DFT results

[r2SCAN+rVV10] cubic perovskite barium bismuthate: V/N = 16.5 Å³ per atom; vs expt.: BaBiO3 (C2/m): volume = 16.42 Å³/atom (diffraction)
[HSE06] 2H-tungsten disulphide (P63/mmc): minimum direct CB1–CB2 splitting near the CBM (HSE06, up to 5 eV) = 0.72 eV, limited conduction-band DOS effective mass from HSE06 = 1.73 m_e
[DD-r2SCANH with spin-orbit coupling] ZnAlAsSe (P3m1): Eg^dir − Eg (DD-r2SCANH) = 0.00 eV
[Boltzmann equation in r2SCAN, with W's mass set to 96] WMoO6 (R3), temperature: 300, mass of: W, mass: 96.0: relative coherence contribution to the lattice thermal conductivity at 300 K (BTE, r2SCAN, one element's mass changed) = 16.05 %, four-phonon scattering fraction for heat-carrying modes at 300 K from the Boltzmann transport equation with r2SCAN and an altered atomic mass for one element = 7.6 %, phonon MFP at 50% κL accumulation at 300 K from the r2SCAN BTE with the atomic mass of one element modified = 11.6 nm, lattice thermal conductivity along the a axis at 300 K from the Boltzmann transport equation in r2SCAN with the atomic mass of one element changed = 4.62 W m⁻¹ K⁻¹, b-axis lattice thermal conductivity at 300 K (BTE, r2SCAN) with the atomic mass of one element changed = 4.62 W m⁻¹ K⁻¹, κL along c at 300 K (r2SCAN BTE, mass of one atomic species changed) = 4.85 W m⁻¹ K⁻¹